Calculated properties

Q: What does r2SCAN give for SrCu₂Si₂ (space group I4/mmm)?
A: The calculated E_gap is 0.00 eV.

Task: estimate the r2SCAN result for Mg2Co3Ni (space group Cmcm).
Answer: ΔHf -0.02 eV per atom

Q: What does r2SCAN+U give for Sr₂Co₂O₅ (space group Amm2)?
A: The maximum local moment m_max is 2.76 μ_B, the magnetisation μ0M is 0.10 T and the ferromagnetic stabilization energy relative to the lowest competing magnetic order is -54 meV per magnetic atom.
Measurements on SrCoO2.5 (Ima2) find an ordered moment of 3.12 μB (for Co, give or take 0.13, the larger of two, on the octahedral site, at 10 K, by neutron diffraction, on a powder).

Task: estimate the DD-RSH-CAM with spin-orbit coupling result for rock-salt SrSe (space group Fm-3m).
Answer: calculated energy by which the lowest direct gap exceeds the band gap with the DD-RSH-CAM functional 0.66 eV

Q: What does HSE06 give for Cr₂OsO₆ (space group P4₂/mnm)?
A: The Heyd–Scuseria–Ernzerhof (HSE06) energy gap Eg is 0.71 eV.

Task: estimate the r2SCAN result for LiNi₂SbO₆ (space group R3).
Answer: ΔHf -1.41 eV per atom

Q: What does r2SCAN+U give for Cr3Ge5O16 (space group Imm2)?
A: The ΔHf is -1.95 eV per atom.

Q: What does PBE give for NbIr₃B₂ (space group P6/mmm)?
A: The density ρ is 14.95 g/cc, the cohesive energy (E_coh) is 7.18 eV per atom and the DOS(EF) is 0.62 per eV per atom.

Q: What does r2SCAN give for Lu₃MgN (space group Pm-3m)?
A: The density ρ is 8.86 g/cc, the cohesive energy (E_coh) is 4.71 eV per atom and the DOS(EF) is 0.70 per eV per atom.

Task: estimate the HSE06 result for AgInSi₂As₄ (space group I-4).
Answer: calculated E_gap 0.94 eV

Q: What does PBEsol give for SmMo2Al4 (space group I4/mmm)?
A: The Hubbard-I f-to-conduction-band excitation energy is 4.8 eV.

Q: What does r2SCAN give for OsCl₄ (space group Cmmm)?
A: The density ρ is 4.39 g/cc, the E_compound − E_competing phases is -90 meV/atom and the cohesive energy (E_coh) is 3.29 eV per atom.
When OsCl4 (cubic, P4332) is measured, the density is 4.38 g/cm³.

Q: What does r2SCAN give for Li2Fe11Pd3N4 (space group Pmmm) (remark: the magnetic order is undecided)?
A: The maximum local moment m_max is 3.05 μ_B, the magnetisation μ0M is 1.65 T, the modulus of the electron spin polarization P(EF) is 77 % and the ferromagnetic stabilization energy relative to the lowest competing magnetic order is 1 meV per magnetic atom.

Q: What does HSE06 give for BaAu₂ThO₄ (space group C2/m)?
A: The calculated minimum vertical gap between the valence and conduction bands is 3.89 eV and the density ρ is 8.32 g/cc.

Task: estimate the r2SCAN+D4 result for WSe2 (space group P-6m2).
Answer: volume 22.7 A^3/atom
As measured, WSe2 (P63/mmc) has a volume of 20.15 Å³/atom (diffraction).

Q: What does PBE give for Mo9P (space group P4/m)?
A: The density ρ is 9.69 g/cc, the cohesive energy (E_coh) is 6.04 eV per atom and the DOS(EF) is 0.73 per eV per atom.

Task: estimate the r2SCAN result for Y₃Ni₄Si₄ (space group Immm).
Answer: magnetic moment per atom 0.00 μ_B/atom

Q: What does r2SCAN give for Pt₃Au (space group R-3m)?
A: The volume is 15.8 A^3/atom.

Q: What does r2SCAN give for Co₂Al₃ (space group P-3m1)?
A: The modulus of rigidity is 89 GPa and the elastic modulus (E) is 217 GPa.

Q: What does r2SCAN+U fit to orders give for CaMn₄O₈ (space group P-1) (transition: Néel)?
A: The Weiss constant from a fit to ordered spin states is 16 K.

Task: estimate the r2SCAN linear response, Monte Carlo result for La₃PrFe₄O₁₂ (space group Pm).
Answer: antiferromagnetic ordering temperature T_N from linear-response exchange parameters 658 K

Q: What does r2SCAN give for BaSrPBr (space group R3m)?
A: The volume is 34.7 A^3/atom.

Task: estimate the r2SCAN result for Ni₂Al (space group P2/m).
Answer: magnetic moment per atom 0.00 μ_B/atom

Q: What does HSE06 give for TlAc2CuSe4 (space group Cmcm)?
A: The calculated minimum vertical gap between the valence and conduction bands is 2.14 eV.